Calculated properties

At the LDA level, trigonal CrS2Se2V (space group P3m1) shows a net magnetic moment of 0.07 μB per atom.
At the MACE-MPA-0 (machine-learned potential) level, tetragonal Co2IrTi (space group P4/mmm) (-1% equibiaxial strain in (110)) shows a volume of 12.6 Å³ per atom.
At the PBE level, monoclinic CHf5N4 (space group C2/m) (-1.5% strain applied along the [010] axis) shows a volume of 11.8 Å³ per atom.
According to PBE, orthorhombic AlAs2In2Sb (space group Imm2) (+1.5% shear, axes [010] and [001]) has a calculated band gap of 0.00 eV.
At the WC level, monoclinic AlCo (space group P2/m) (remark: doubtful: it includes the strain energy of another functional's geometry) shows a formation energy of -0.41 eV per atom. Experiment gives AlCo (ξ) a formation enthalpy of -110 kJ/mol.
According to PBEsol, orthorhombic AgAuO (space group Cmme) has a lowest optical phonon at the zone centre (negative if imaginary) of 20.64 cm⁻¹.
According to PBE, PdNi7 (space group Pmmm) (+0.75% biaxial strain in the (001) plane) has a lattice constant a of 2.578 Å, a lattice constant b of 3.542 Å, a lattice constant c of 10.17 Å, a density of 9.254 g/cm³, a mean distance to the nearest neighbour of 2.465 Å and a shortest distance from Ni to its first shell of neighbours of 2.446 Å.
At the AM05 level, RhCo3 (space group R-3m) shows a net magnetic moment of 1.46 μB per atom.
According to r2SCAN+rVV10, rhombohedral ReSTe (space group R3m) has a volume of 21.0 Å³ per atom. Measurements on ReSTe (F-43m) find a volume of 21.11 Å³/atom (296 K, diffraction).
According to LDA, orthorhombic ordered SnS1.5Se0.5 (space group Pmc21) (+1.2% strain applied along the [010] axis) has a calculated smallest direct gap of 0.642 eV.
According to optB88-vdW, SnGeBi2Te5 (space group R3m) (remark: without LO-TO splitting) has a highest zone-center phonon frequency of 166 cm⁻¹.
At the PBEsol level, rhombohedral CNNb2 (space group R-3m) shows a density of states within about 0.4 eV of the Fermi level of 0.324 states/eV per atom.